crystal; space group; experimental value; method; result
tetragonal YRh2Sb2; #129; -; r²SCAN; "width of the hyperbolic frequency range 0.00 eV; absorptive part ε_2 of the interband dielectric function averaged from 800 to 2500 nm 27"
orthorhombic TmNiAl4; #63; -; r²SCAN; D(E_F) 0.31 per eV per atom
Ti2TeSe; P21/c; -; r²SCAN; "mean atoms-in-molecules (AIM) basin volume for Ti 12.0 Å³; mean atoms-in-molecules (AIM) basin volume for Te 31.6 Å³; mean atoms-in-molecules (AIM) basin volume for Se 25.3 Å³"
Rb3CrF7; P4/mbm; volume 17.53 Å³/atom (diffraction); r²SCAN+U; volume per atom 17.2 Å³ per atom
triclinic C14H11N2O11Tb; #2; -; r²SCAN+rVV10; "C44 7.9 GPa; C55 12.5 GPa; C66 18.5 GPa; C14 -4.4 GPa; C15 0.7 GPa; C16 -9.2 GPa"
trigonal Ac2SeS2; #164; -; r²SCAN + spin-orbit coupling; "SOC-induced valence-band spin splitting 0.00 meV; linear-in-k valence-band spin-splitting parameter 0.00 eV Å; spin splitting Δ_CB 0.00 meV; conduction-band spin-splitting coefficient α 0.00 eV Å"
orthorhombic La3NSe3; #62; -; r²SCAN+rVV10; "B/G 1.92; longitudinal acoustic velocity 3.79 km s⁻¹; v_t 2.10 km s⁻¹; mean sound velocity v_m 2.34 km s⁻¹; Debye characteristic temperature 234 K; minimum lattice thermal conductivity 0.50 W/m-K"
monoclinic Tl3SmY2Se6; #12; -; r²SCAN+rVV10; "m_e* along a 0.52 m_0; effective electron mass in the b direction 0.55 m_0; effective electron mass along c* 6.3 m_0"
rhombohedral Na3Ce3PaS8; #166; -; r²SCAN+rVV10; "mean net atomic charge of Na from Bader analysis 0.87 e; mean net atomic charge of Ce from Bader analysis 1.88 e; mean net atomic charge of Pa from Bader analysis 2.23 e; mean net atomic charge of S from Bader analysis -1.31 e"
monoclinic Ba5AsI5; #12; -; r²SCAN+rVV10; "mean atoms-in-molecules (AIM) basin volume for Ba 30.9 Å³; mean atoms-in-molecules (AIM) basin volume for As 49.9 Å³; mean atoms-in-molecules (AIM) basin volume for I 54.7 Å³"
PuOs2Si2; I4/mmm; -; r²SCAN; local magnetic moment on Pu 4.96 μ_B
monoclinic Mn2CoGaN; #12; -; r²SCAN; "principal EFG component V_zz at the N site 1.14 ×10²¹ V/m²; η of the EFG at N 0.23; size of the N NMR quadrupolar coupling C_Q 0.564 MHz; highest NQR transition frequency for N 0.455 MHz"
tetragonal Sc2PtCu; #123; -; r²SCAN; "size of the Cu NMR quadrupolar coupling C_Q 4.69 MHz; highest NQR transition frequency for Cu 2.35 MHz"
monoclinic CuOsCl6; #12; -; r²SCAN+U+rVV10; "principal EFG component V_zz at the Cu site -12.2 ×10²¹ V/m²; η of the EFG at Cu 0.11; size of the Cu NMR quadrupolar coupling C_Q 65.1 MHz; highest NQR transition frequency for Cu 32.6 MHz"
Hf2Au3; P4/nmm; -; r²SCAN; "interband part of Im ε(ω) at a photon energy of 3 eV 16; interband part of Im ε(ω) at a photon energy of 5 eV 11"
orthorhombic sodium orthostannate (Na4SnO4); #63; -; r²SCAN + spin-orbit coupling; "SOC-induced valence-band spin splitting 0.00 meV; linear-in-k valence-band spin-splitting parameter 0.00 eV Å; spin splitting Δ_CB 0.00 meV; conduction-band spin-splitting coefficient α 0.00 eV Å"